Simulation summary

1. tetragonal Mn$_{5}$Ga$_{2}$Ge (space group P4/mmm): DFT-r2SCAN volume 14.4 Å³ per atom
2. rhombohedral Cu$_{3}$Sn$_{4}$I (space group R$\bar{3}$m): r2SCAN+rVV10 volume 22.4 Å³ per atom
3. tetragonal FeAl$_{3}$ (space group P4$_{2}$/mnm): DFT-r2SCAN volume 15.2 Å³ per atom
4. NiGe2O6 (space group P42/mnm): r2SCAN+rVV10 volume 9.0 Å³ per atom
5. rhombohedral Lu$_{2}$Zr$_{3}$S$_{9}$ (space group R$\bar{3}$m): r2SCAN+rVV10 volume 23.4 Å³ per atom
6. hexagonal La$_{3}$TaS$_{7}$ (space group P6$_{3}$mc): DFT-r2SCAN volume 25.3 Å³ per atom
7. tetragonal Zr$_{3}$Ru$_{4}$Bi (space group P4/mmm): r2SCAN+rVV10 volume 17.4 Å³ per atom
8. orthorhombic Ho$_{3}$Pd$_{2}$Ge$_{3}$ (space group Cmcm): DFT-r2SCAN volume 20.0 Å³ per atom
9. monoclinic Li$_{2}$FeO$_{2}$ (space group C2/m): r2SCAN+U volume 8.9 Å³ per atom
10. tetragonal NiNb$_{2}$O$_{6}$ (space group P4$_{2}$/mnm): DFT-HSE06 volume 11.2 Å³ per atom [expt.: NiNb2O6 (Pbcn): volume = 11.16 Å³/atom (diffraction)]
11. Ta2Si3As (space group P3112): DFT-r2SCAN volume 14.8 Å³ per atom
12. tetragonal Nb$_{2}$Se (space group P4/nmm): vdW-DF-cx volume 18.5 Å³ per atom [expt.: Nb2Se (C2/m): volume = 18.51 Å³/atom (diffraction)]
13. trigonal CuTe (space group P$\bar{3}$m1): r2SCAN+rVV10 volume 23.8 Å³ per atom [expt.: CuTe (Pmmn): volume = 21.37 Å³/atom (diffraction)]
14. triclinic Ir$_{4}$Si$_{3}$As$_{2}$Te$_{3}$ (space group P1): r2SCAN+rVV10 volume 18.8 Å³ per atom
15. tetragonal La$_{2}$MgO$_{2}$Se$_{2}$ (space group P4$_{2}$/nmc): r2SCAN+rVV10 volume 21.6 Å³ per atom
16. LiCr4N5 (space group I4/m): DFT-r2SCAN volume 8.6 Å³ per atom
17. wolframite-type ScTaO$_{4}$ (space group P2/c): DFT-r2SCAN volume 11.6 Å³ per atom
18. tetragonal Rb$_{2}$Sc$_{5}$MgIr$_{8}$Ge$_{2}$ (space group I4/mmm): r2SCAN+rVV10 volume 19.1 Å³ per atom
19. rhombohedral Zn$_{16}$Sn$_{15}$TeO$_{48}$ (space group R3): r2SCANh volume 11.2 Å³ per atom
20. Zn2SiO4 (space group I-42d): DFT-HSE06 volume 11.4 Å³ per atom [expt.: Zn2SiO4 (R-3): volume = 12.52 Å³/atom (diffraction)]
21. triclinic SrSn$_{3}$O$_{7}$ (space group P$\bar{1}$): DFT-r2SCAN volume 12.5 Å³ per atom
22. tetragonal BeAl$_{2}$GeN$_{4}$ (space group I$\bar{4}$2m): DFT-r2SCAN volume 9.9 Å³ per atom
23. cubic TiTaTc$_{2}$ (space group Fm$\bar{3}$m): DFT-r2SCAN volume 15.4 Å³ per atom
24. monoclinic Zr$_{5}$N$_{7}$ (space group C2/m): DFT-r2SCAN volume 12.2 Å³ per atom
25. orthorhombic Ca$_{2}$Hg$_{5}$In (space group Amm2): r2SCAN+rVV10 volume 24.1 Å³ per atom
26. Co5Pt6Si (space group P4/mmm): DFT-r2SCAN volume 13.5 Å³ per atom
27. orthorhombic Ge$_{2}$Ta$_{2}$O$_{7}$ (space group Cmc2$_{1}$): r2SCAN+rVV10 volume 13.0 Å³ per atom
28. Ni37Ir2O40 (space group P-1): r2SCAN+U volume 9.3 Å³ per atom
29. Pb3HgRu4O14 (space group R-3m): DFT-PBEsol volume 12.2 Å³ per atom
30. monoclinic Ag$_{8}$AuV$_{7}$F$_{48}$ (space group C2/m): DFT-r2SCAN volume 15.0 Å³ per atom
31. trigonal Cs$_{2}$Ba$_{5}$S$_{2}$ (space group P$\bar{3}$m1): r2SCAN+rVV10 volume 56.0 Å³ per atom
32. hexagonal Th$_{5}$Be$_{4}$Ga$_{2}$Si$_{5}$ (space group P$\bar{6}$m2): DFT-r2SCAN volume 19.9 Å³ per atom